Q: What does LDA give for CaAgAsO4 in I-4?
A: The computed width of the largest electronic gap close to EF is 1.563 eV and the computed E_gap (HOMO-LUMO) is 1.563 eV.

Task: estimate the LDA result for rhombohedral Ba2LaTaO6 in #148.
Answer: computed width of the largest electronic gap close to EF 3.603 eV and computed E_gap (HOMO-LUMO) 3.603 eV

Q: What does PBEsol give for silicon at the tin position in LiNbO3-type ZnSnO3 (substitution level 1/8)?
A: The computed width of the largest electronic gap close to EF is 1.259 eV and the computed E_gap (HOMO-LUMO) is 1.259 eV.
In experiments on undoped ZnSnO3 (R3c), the band gap is 3.4 eV.

Task: estimate the HSE06 result for cadmium at the indium position in orthorhombic Bi3InSe6 in #36 (substitution level 1/4).
Answer: computed width of the largest electronic gap close to EF 1.219 eV and computed E_gap (HOMO-LUMO) 0.000 eV
Measurements on Bi1.5In0.5Se3 (alloy, R-3m) find a band gap of 0.6 eV (film, optical).

Q: What does HISS give for trigonal YSc4InN6 in #164?
A: The computed width of the largest electronic gap close to EF is 1.872 eV and the computed E_gap (HOMO-LUMO) is 1.872 eV.

Task: estimate the HSE06 result for Zr substituting for In in delafossite AgInO2 in R-3m (1 in 7).
Answer: computed width of the largest electronic gap close to EF 1.649 eV and computed E_gap (HOMO-LUMO) 0.000 eV
Experimentally, undoped AgInO2 (α, delafossite, R-3m) has a band gap of 1.9 eV.

Q: What does HSE06 give for Se substituting for Sb in K2Pb2AsSb in P3m1 (1 in 4)?
A: The computed width of the largest electronic gap close to EF is 0.610 eV and the computed E_gap (HOMO-LUMO) is 0.000 eV.

Q: What does HSE06 give for orthorhombic AlBP2 in #31?
A: The computed width of the largest electronic gap close to EF is 1.244 eV and the computed E_gap (HOMO-LUMO) is 1.244 eV.

Task: estimate the r2SCAN result for gold at the zinc position in stannite-type Cu2ZnSiS4 (substitution level 1/4).
Answer: computed width of the largest electronic gap close to EF 1.565 eV and computed E_gap (HOMO-LUMO) 0.000 eV
Experiment gives undoped Cu2ZnSiS4 (orthorhombic, wurtzite-derived, Pmn21) a band gap of 2.94 eV.

Q: What does HSE06 give for a neutral Ti-on-Mn antisite in TiMnO4 in P21/c (36-atom cell)?
A: The computed width of the largest electronic gap close to EF is 2.162 eV, the computed E_gap (HOMO-LUMO) is 2.162 eV, the net magnetic moment of the simulation cell (spin only) is 3 Bohr magnetons and the largest local spin magnetic moment μ_spin is 2.703 Bohr magnetons.

Q: What does mBEEF give for a neutral O interstitial in CsRbPdSe2 in Imm2 (35-atom cell)?
A: The computed width of the largest electronic gap close to EF is 1.412 eV and the computed E_gap (HOMO-LUMO) is 1.412 eV.

Task: estimate the AK13 result for Zn substituting for W in CaWO4 in C2/c (1 in 4) (remark: doubtful).
Answer: computed width of the largest electronic gap close to EF 2.356 eV

Q: What does PBEsol0 give for monoclinic SrH4O2I2 in #12?
A: The computed width of the largest electronic gap close to EF is 5.924 eV and the computed E_gap (HOMO-LUMO) is 5.924 eV.

Task: estimate the HSE06 result for Cu2ZnSiS2Se2 in C2.
Answer: computed width of the largest electronic gap close to EF 2.092 eV and computed E_gap (HOMO-LUMO) 2.092 eV

Q: What does HISS give for a neutral O vacancy (next to 1 Rh) in Ba3Rh2BiO9 in P-3m1 (30-atom cell)?
A: The computed width of the largest electronic gap close to EF is 0.245 eV, the computed E_gap (HOMO-LUMO) is 0.245 eV, the net magnetic moment of the simulation cell (spin only) is 4 Bohr magnetons and the largest local spin magnetic moment μ_spin is 0.744 Bohr magnetons.

Task: estimate the WC result for tetragonal YVO4 in #141.
Answer: computed width of the largest electronic gap close to EF 2.857 eV and computed E_gap (HOMO-LUMO) 2.857 eV
When YVO4 (I41/amd) is measured, the band gap is 3.8 eV.

Task: estimate the HSE06 result for a neutral yttrium antisite on the indium site in a sheet of YInI6 (32-atom simulation cell).
Answer: computed width of the largest electronic gap close to EF 2.838 eV and computed E_gap (HOMO-LUMO) 2.838 eV

Q: What does evGW0@r²SCAN give for a neutral indium antisite on the aluminum site in orthorhombic In3AlP2Sb2 in #42 (32-atom simulation cell)?
A: The computed width of the largest electronic gap close to EF is 0.437 eV and the computed E_gap (HOMO-LUMO) is 0.437 eV.

Task: estimate the HSE06 result for a neutral tin antisite on the silicon site (site 5 of 7) in orthorhombic Si7GeSn6 in #44 (28-atom simulation cell).
Answer: computed width of the largest electronic gap close to EF 0.302 eV and computed E_gap (HOMO-LUMO) 0.302 eV

Q: What does HSE06 give for β-Sr2SiO4 in P21/c?
A: The computed width of the largest electronic gap close to EF is 6.358 eV and the computed E_gap (HOMO-LUMO) is 6.358 eV.

Task: estimate the r²SCANh result for titanium at the arsenic position (6-fold site) in monoclinic As2Se3 in #12 (12.5% Ti doping) (remark: doubtful).
Answer: computed width of the largest electronic gap close to EF 0.606 eV
Experimentally, undoped As2Se3 (amorphous) has an optical gap of 1.76 eV (Tauc plot).

Task: estimate the HSE06 result for a neutral Se vacancy (site 1 of 3) in Tl2SiSe3 in P-1 (36-atom cell).
Answer: computed width of the largest electronic gap close to EF 2.153 eV and computed E_gap (HOMO-LUMO) 2.153 eV
Experiment gives undoped Tl2SiSe3 (phase not stated) a band gap of 2.1 eV.

Task: estimate the r2SCAN result for a neutral H vacancy (site 1 of 4) in KH8N3 in C2221 (48-atom cell).
Answer: computed width of the largest electronic gap close to EF 1.592 eV and computed E_gap (HOMO-LUMO) 1.592 eV

Q: What does r²SCAN+D3(BJ) give for beryllium at the germanium position in tetragonal GeS2 in #137 (substitution level 1/8)?
A: The computed width of the largest electronic gap close to EF is 1.581 eV and the computed E_gap (HOMO-LUMO) is 0.000 eV.
In experiments on undoped GeS2 (amorphous), the optical gap is 3.15 eV.

Q: What does HSE06 give for a neutral interstitial fluorine atom in trigonal SrCoAsO6 in #149 (27-atom simulation cell)?
A: The computed width of the largest electronic gap close to EF is 1.857 eV, the computed E_gap (HOMO-LUMO) is 1.857 eV, the net magnetic moment of the simulation cell (spin only) is 3 Bohr magnetons and the largest local spin magnetic moment μ_spin is 1.438 Bohr magnetons.

Q: What does HSE12 give for a neutral missing chlorine atom (site 1 of 2) in orthorhombic BaZnCl4 in #60 (24-atom simulation cell)?
A: The computed width of the largest electronic gap close to EF is 3.201 eV, the computed E_gap (HOMO-LUMO) is 1.909 eV, the net magnetic moment of the simulation cell (spin only) is 1 Bohr magnetons and the largest local spin magnetic moment μ_spin is 0.226 Bohr magnetons.

Task: estimate the HSE03 result for a neutral interstitial copper atom in monoclinic KVS2O8 in #12 (36-atom simulation cell).
Answer: computed width of the largest electronic gap close to EF 1.475 eV, computed E_gap (HOMO-LUMO) 0.098 eV, net magnetic moment of the simulation cell (spin only) 7 Bohr magnetons and largest local spin magnetic moment μ_spin 2.173 Bohr magnetons

Task: estimate the HSE06 result for aluminum at the germanium position (site 6 of 9) in rhombohedral ordered Ge0.5625Si0.4375 in #160 (substitution level 1/27) (remark: doubtful).
Answer: computed width of the largest electronic gap close to EF 0.828 eV

Task: estimate the PBEsol0 result for a neutral phosphorus antisite on the arsenic site (site 2 of 3) in monoclinic GaAl5P3As3 in #6 (24-atom simulation cell).
Answer: computed width of the largest electronic gap close to EF 2.737 eV and computed E_gap (HOMO-LUMO) 2.737 eV

Q: What does SOGGA11-X give for Ba2NbIrO6 in Fm-3m?
A: The computed width of the largest electronic gap close to EF is 5.351 eV and the computed E_gap (HOMO-LUMO) is 5.351 eV.

Task: estimate the HISS result for Pb substituting for Sn (site 2 of 2) in SnGeO4 in Pmmm (1 in 6).
Answer: computed width of the largest electronic gap close to EF 3.473 eV and computed E_gap (HOMO-LUMO) 3.473 eV

Task: estimate the r²SCAN+D3(BJ) result for a neutral S-on-At antisite in BiSAt in P21/m (24-atom cell).
Answer: computed width of the largest electronic gap close to EF 1.645 eV and computed E_gap (HOMO-LUMO) 0.000 eV